Within hybrid DFT (HSE06), the (110) face of CaBi (space group P4/mmm, #123) (7.9 Å slab) is found to have a workfunction of 3.24 eV. Within SevenNet-0 (machine-learned potential), Ge substituting for Si in Zn2SnSiN4 (space group Pmn21) (1 in 4) is found to have an energy of substitution of 2.29 eV. Within DFT (LDA), a substitutional N impurity at the O site (N<sub>O</sub>) (site 4 of 8) in Ca<sub>3</sub>LaTi<sub>4</sub>O<sub>12</sub> (space group Pm, #6) (1 out of 24) (remark: doubtful: it includes the strain energy of another functional's geometry) is found to have an energy of substitution of 3.10 eV. Within DFT (r2SCAN), a neutral Bi vacancy (site 2 of 2) in Ba8Bi5Se (space group I-4) (28-atom cell) is found to have a near-Fermi-level density of states (DOS, window half-width ≈ 0.4 eV) of 0.108 states/eV per atom. Within r2SCAN+rVV10, PdNiAuIn<sub>2</sub> (space group P3m1, #156) is found to have an atomic volume of 17.7 Å³/atom. The (110) surface of LaYNi2Ge4 (space group Amm2) (4.4 Å film) was studied in DFT (r2SCAN), where its mean NN distance equals 2.472 angstrom, its slab thickness between the outermost nuclei equals 3.148 angstrom and its minimum nearest-neighbour distance equals 2.278 angstrom. Sc<sub>3</sub>As<sub>2</sub>S (space group Immm, #71) was studied in PET-MAD-S 1.6 (machine-learned potential), where its E<sub>f</sub> equals -1.80 eV per atom. Na substituting for Li in Li2MgIn (space group Fm-3m) (1 in 16) was studied in DFT-PBEsol, where its near-Fermi-level density of states (DOS, window half-width ≈ 0.4 eV) equals 0.308 states/eV per atom. Within hybrid DFT (HSE06), the (110) face of WMo<sub>2</sub>Cr (space group P4mm, #99) (4.3 Å slab) is found to have a workfunction of 4.58 eV. Within DFT (r2SCAN), a neutral vacancy on the Ni sublattice (V<sub>Ni</sub>) in NbIrNi<sub>4</sub> (space group F-43m, #216) (cell size N<sub>atoms</sub> = 24) (remark: doubtful) is found to have a total spin moment per cell of 6.465 μB. Within hybrid DFT (HSE06), the (110) face of BaBiBO<sub>4</sub> (space group C2/m, #12) (9.5 Å slab) is found to have a mean NN distance of 1.740 angstrom, a slab thickness between the outermost nuclei of 8.645 angstrom and a minimum nearest-neighbour distance of 1.336 angstrom. A substitutional Co impurity at the Zr site (Co<sub>Zr</sub>) (3-fold site) in hexagonal ZrO (1 out of 18) was studied in hybrid DFT (HSE06), where its near-Fermi-level density of states (DOS, window half-width ≈ 0.4 eV) equals 0.172 states/eV per atom. A substitutional Cd impurity at the Ag site (Cd<sub>Ag</sub>) in Sr<sub>5</sub>PtAg<sub>2</sub> (space group C2/c, #15) (12.5% Cd doping) was studied in HISS, where its near-Fermi-level density of states (DOS, window half-width ≈ 0.4 eV) equals 0.529 states/eV per atom. The (11-20) surface of Ge3SeTe2 (space group P3m1) (6.1 Å film) was studied in BEEF-vdW, where its E<sub>vac</sub> − E<sub>CBM</sub> equals 4.48 eV. Within DFT-PBEsol, V<sub>2</sub>WMoSi<sub>8</sub> (space group P2/m, #10) is found to have a near-Fermi-level density of states (DOS, window half-width ≈ 0.4 eV) of 0.325 states/eV per atom. A substitutional Br impurity at the Se site (Br<sub>Se</sub>) (site 2 of 6) in In<sub>5</sub>Ga<sub>3</sub>Se<sub>6</sub>S<sub>2</sub> (space group P3m1, #156) (4.17% Br doping) was studied in r2SCAN-L (remark: doubtful), where its computed widest band gap in the vicinity of the Fermi level equals 0.768 eV. In the lab, AgCuIn2Se4 (alloy, I-42d) shows a band gap of 1.09 eV (film, 300 K, optical transmission). AgCuIn2Se4 (space group I-42m) was studied in hybrid DFT (HSE06), where its computed energy gap equals 0.61 eV. Within rev-vdW-DF2, a substitutional Mn impurity at the Mg site (Mn<sub>Mg</sub>) (site 1 of 3) in Ca<sub>6</sub>Mg<sub>5</sub>Al (space group C2/m, #12) (1 out of 10) (remark: doubtful: it includes the strain energy of another functional's geometry) is found to have an energy of substitution of 1.58 eV. Within MS0, neutral O at an interstitial site (O<sub>i</sub>) in Sc<sub>2</sub>Pt<sub>3</sub>Al (space group R-3m, #166) (cell size N<sub>atoms</sub> = 24) is found to have a near-Fermi-level density of states (DOS, window half-width ≈ 0.4 eV) of 0.411 states/eV per atom. A neutral Rb antisite on the Ag site (Rb<sub>Ag</sub>) in Rb<sub>5</sub>AgSb<sub>2</sub> (space group R-3m, #166) (cell size N<sub>atoms</sub> = 32) was studied in DFT (r2SCAN), where its average outward displacement of the defect's nearest neighbors equals 0.276 angstrom and its maximum change in position of a host atom equals 0.838 angstrom. Within DFT (r2SCAN), the (110) face of B2 KF (9.0 Å slab) is found to have a γ<sub>surf</sub> of 0.38 J m⁻². Within DFT (r2SCAN), a neutral Mg antisite on the In site (Mg<sub>In</sub>) in Mg<sub>2</sub>InN (space group R-3m, #166) (relative to the pure elements, supercell of 28 atoms) is found to have a formation energy E<sub>f</sub> of 0.20 eV. Within hybrid DFT (HSE06), La<sub>6</sub>Cu<sub>3</sub>Zn<sub>11</sub>InGa<sub>9</sub> (space group P2, #3) (remark: doubtful: the average over energy may be far from the value at the Fermi level itself, and can even change the other way) is found to have a near-Fermi-level density of states (DOS, window half-width ≈ 0.4 eV) of 0.335 states/eV per atom. A neutral Na antisite on the Cr site (Na<sub>Cr</sub>) in kosmochlor (NaCrSi<sub>2</sub>O<sub>6</sub>) (cell size N<sub>atoms</sub> = 40) was studied in DFT-PBEsol, where its total spin moment per cell equals 7 μB and its largest atomic spin magnetic moment equals 1.984 μB. Within DFT-PBEsol, a (100) film of YPd<sub>2</sub>Ga (≈7 Å thick, Ga → Si substitution at the outermost Ga sites) is found to have a computed energy gap of 0.00 eV. The (010) face of AgBi<sub>2</sub>O<sub>3</sub>F (space group P2<sub>1</sub>/m, #11) (3.5 Å slab) was studied in r2SCAN+D4, where its E<sub>vac</sub> − E<sub>CBM</sub> equals 2.29 eV. Within DFT-PBEsol, the (11-20) face of CaScB<sub>4</sub> (space group P6/mmm, #191) (9.5 Å slab) is found to have a γ<sub>surf</sub> of 2.26 J m⁻². Within DFT (LDA), the (100) face of Mg<sub>2</sub>SnSiAs<sub>4</sub> (space group I-4, #82) (6.0 Å slab) (remark: doubtful: it includes the strain energy of another functional's geometry) is found to have a γ<sub>surf</sub> of 0.72 J m⁻². Within DFT (r2SCAN), Sc<sub>2</sub>BiS (space group C2/m, #12) is found to have a compression modulus of 80 GPa. Within DFT (r2SCAN), the (110) face of Ge<sub>2</sub>SnTe<sub>4</sub> (space group C2/m, #12) (7.7 Å slab) is found to have a γ<sub>surf</sub> of 0.21 J m⁻². The neutral Al self-interstitial (Al<sub>i</sub>) in ordered In<sub>0.5</sub>Al<sub>0.5</sub>S (space group I4/mcm, #140) (relative to the pure elements, supercell of 32 atoms) was studied in MACE-MPA-0 (machine-learned potential), where its formation energy E<sub>f</sub> equals 1.16 eV. Within rVV10, RhMn<sub>3</sub>Te<sub>8</sub> (space group R-3m, #166) is found to have a lowest optical-branch frequency at the BZ center (negative for an imaginary mode) of 50.85 cm^-1.